First-principles data

At the DFT-HSE06 level, CoNi2Ag3Al6 [Pm] shows a volume per atom of 14.0 A^3/atom.
According to DFT-HSE06, BaLa₂Pt [R3̄m] has a volume per atom of 43.0 A^3/atom.
At the rev-vdW-DF2 level, LiAg₂PCl₆ [R3] (ε_biax = -3% in the (0001) plane) shows a volume per atom of 31.3 A^3/atom.
At the PET-OMat-S (machine-learned potential) level, InGaNAs [Cm] shows a volume per atom of 19.5 A^3/atom.
At the rMS-RPBEl level, InAl₄BP₆ [Cm] shows a volume per atom of 20.1 A^3/atom.
At the DFT-PBEsol level, Au₃AsS₄ [I4̄2m] shows a volume per atom of 21.7 A^3/atom.
According to PET-OMat-S (machine-learned potential), La₂Ru₂SnSi [P4mm] has a volume per atom of 23.6 A^3/atom.
According to DFT-r2SCAN, Cu2CrGeSe4 [I-42m] has a volume per atom of 22.2 A^3/atom.
At the PBEsol+U+D3(BJ) level, LuSc₂ZnN [P4/mmm] shows a volume per atom of 16.8 A^3/atom.
At the PET-OMat-S (machine-learned potential) level, cubic boron nitride shows a volume per atom of 5.9 A^3/atom. Experiment gives BN (F-43m) a volume of 5.91 Å³/atom (diffraction).
At the DFT-PBEsol level, HfTa2WC3 [R3m] shows a volume per atom of 12.2 A^3/atom.
According to DFT-PBEsol, Re₃Ir [Pm3̄m] (ε_biax = -1% in the (001) plane) has a volume per atom of 14.2 A^3/atom.